DFT results

LiSc2O3 (C2/m)
functional: DFT (r2SCAN)
modulus of elasticity in shear: 100 GPa
E: 245 GPa

SrSn4Te5 (I4)
functional: r2SCAN+rVV10
incompressibility: 37 GPa

MoGeAs (Cm)
functional: hybrid DFT (HSE06)
calculated band gap: 0.00 eV

LiBO2 (Cmc21), (100) surface
functional: DFT (r2SCAN)
surface energy γ: 0.29 J/m^2

KVWO6 (Pnma)
functional: DD-r2SCANH with spin-orbit coupling
calculated band gap: 5.40 eV

chalcopyrite MgSiP2(116) surface (I-42d)
functional: r2SCAN+rVV10
surface energy γ: 1.17 J/m^2

LiGe2Br5 (Cm)
functional: r2SCAN+rVV10
E_form: -0.82 eV atom⁻¹

Tc4Os4CN (R-3m)
functional: DFT (r2SCAN)
magnetic moment per atom: 0.00 Bohr magnetons per atom

LiGaTiGeO6 (Cm)
functional: DFT (r2SCAN)
E_form: -2.41 eV atom⁻¹

SrIn2AsP (P-3m1)
functional: r2SCAN+rVV10
incompressibility: 56 GPa

Bi2S3 (P63mc)
functional: r2SCAN+rVV10
volume per atom: 26.2 Å3/atom
experiment: Bi2S3 (Pnma): volume = 25.36 Å³/atom (diffraction)

rhombohedral BaTiO3
functional: DFT (r2SCAN)
volume per atom: 13.0 Å3/atom
experiment: volume = 12.85 Å³/atom (diffraction)

Sc4Rh3Ir (Im-3m)
functional: DFT (r2SCAN)
E_form: -1.09 eV atom⁻¹

Hf2BeB3 (Fmmm)
functional: the Boltzmann equation for a metal (r2SCAN, scaled by Ziman's formula, with PBEsol's spin-orbit correction)
phonon-limited resistivity at 77 K from the Ziman formula (r2SCAN, including any spin-orbit correction): 1.06 uOhm cm

Ti4O3N (Pm-3m)
functional: r2SCAN, from the optical spectrum
intraband plasma energy ħω_p: 6.51 eV

Hf4S (P2/c)
functional: DFT (r2SCAN)
density ρ: 11.75 g/cc
ΔE vs. competing phases: 79 meV/atom
cohesion energy: 6.36 eV atom⁻¹
total density of states (TDOS) at E_F: 0.52 per eV per atom

ZnIn22SnO32(001) surface (P-42m)
functional: DFT (PBEsol)
surface energy γ: 0.60 J/m^2

RaCu2O4 (Cmmm)
functional: Boltzmann equation in r2SCAN+U
coherence fraction κ_C/κ_L at room temperature (r2SCAN+U, BTE): 2.28 %
maximum-to-minimum directional phonon thermal conductivity ratio at room temperature from r²SCAN+U: 6.8
smallest eigenvalue of the κ_lat tensor (r2SCAN+U, T = 300 K): 3.63 W/mK
mode-averaged phonon linewidth normalized by frequency at room temperature in r2SCAN with a Hubbard U correction: 1.5 %
κ_l,avg (300 K, phonon BTE, r2SCAN+U): 11.05 W/mK

Ag3PSe4 (R3), no spin
functional: r2SCAN+rVV10
volume per atom: 24.3 Å3/atom

BiSbS3(100) surface (Pnma)
functional: r2SCAN+rVV10
surface energy γ: 0.25 J/m^2

thortveitite-type In2Si2O7, temperature: 300
functional: Boltzmann equation in r2SCAN
directionally averaged lattice thermal conductivity κ_L at room temperature from the r2SCAN phonon BTE: 9.26 W/mK
lattice thermal conductivity along the least conductive direction at room temperature (r2SCAN): 8.00 W/mK
max-to-min anisotropy ratio of the phonon thermal conductivity at room temperature from r²SCAN BTE calculations: 1.35
r2SCAN Boltzmann-equation mean phonon linewidth relative to frequency at room temperature: 1.65 %
relative coherence contribution to the lattice thermal conductivity at room temperature (BTE, r2SCAN): 2.81 %

CuScS2 (Pnma), (100) surface
functional: DFT (r2SCAN)
E_vac − E_VBM: 5.94 eV

Co3P (Cmcm)
functional: DFT (r2SCAN)
E_form: -0.23 eV atom⁻¹

K2GeH2(01-1) surface (P-1)
functional: DFT (r2SCAN)
electron work function: 2.02 eV